hcp terbium in P6_3/mmc, hexagonal by B3LYP (remark: 4f moments left out) => magnetic moment 0.58 μB per atom; vs observed: saturation moment per atom 9.34 μB (magnetization)
Zr2InC MAX phase in P63/mmc by r²SCAN+rVV10 => cohesive energy 6.43 eV per atom
Heusler Co2TiAl in Fm-3m by r²SCAN+D3 (remark: in its own antiferromagnetic order) => magnetic moment 0.00 μB per atom; vs observed: saturation moment per atom 0.177 μB (at 4.2 or 5 K)
LuNiSi3 in Cmmm by HSE06 => formation energy -0.69 eV per atom
trigonal Ni31Si12 in P321, trigonal by revPBE+D3 => isotropic shear modulus 83.3 GPa, isotropic Young's modulus 223 GPa, isotropic Poisson's ratio 0.337, elastic constant C11 356 GPa, elastic constant C12 182 GPa, elastic constant C13 157 GPa; vs observed: Ni31Si12 (P321): Young's modulus 177 GPa (average for polycrystalline thin film)
tetragonal Ca2MgSi2O7 (dicalcium magnesium disilicate) in P-42_1m, tetragonal by PBE+D3 => static dielectric constant 11.5; vs observed: static permittivity 11.83 (in the basal plane, two-terminal capacitance at 1 MHz)
orthorhombic zinc monoantimonide in Pbca, orthorhombic, on the r2SCAN structure by LAK => calculated band gap 0.51 eV; vs observed: band gap 0.5 eV (298 K)
tolbachite (copper(II) chloride) in C2/m, monoclinic by r2SCAN => cohesive energy 2.90 eV per atom; vs observed: cohesive energy 192.4 kcal/mol (298 K)